DFT results

MACE-MPA-0+D3(BJ) (machine-learned potential) predicts that Lu4 O3 S5 [Cm] has a cell volume per atom of 18 Å3/atom.
MACE-MPA-0 (machine-learned potential) gives Ag6 Cu2 Pd1 [Immm] a cell volume per atom of 16 Å3/atom.
MEAM (force field) gives Co1 Fe2 Mn1 [P-6m2] a cell volume per atom of 12 Å3/atom.
DFT (r2SCAN) gives CsNaMg2Bi2 [P4mm] a cell volume per atom of 36 Å3/atom.
r²SCAN+D3(BJ) gives Pd3Pt3AlIn [C2/m] a cell volume per atom of 15 Å3/atom.
r²SCAN+rVV10 predicts that In3Al2GaP6 [Cm] has a cell volume per atom of 23 Å3/atom.
MACE-MPA-0 (machine-learned potential) predicts that Nb2Co2SiGe [P-4m2] has a cell volume per atom of 16 Å3/atom.
DFT (r2SCAN) predicts that Ga2 In1 Pd8 [Immm] has a cell volume per atom of 16 Å3/atom.
PET-OMAD-S (machine-learned potential) gives HfZrNb3MoN6 [Amm2] a cell volume per atom of 11 Å3/atom.
optPBE-vdW predicts that Ag1 Al1 Se2 [P-4m2] has a cell volume per atom of 26 Å3/atom. Measurements on Ag1 Al1 Se2 (I-42d) find a volume of 23.83 Å³/atom (diffraction).
PET-OMat-S (machine-learned potential) predicts that Ba1 Ca1 Co1 O6 W1 [F-43m] has a cell volume per atom of 13 Å3/atom.
DFT (r2SCAN) gives full-Heusler Mn2VAl (remark: doubtful) a cell volume per atom of 14 Å3/atom.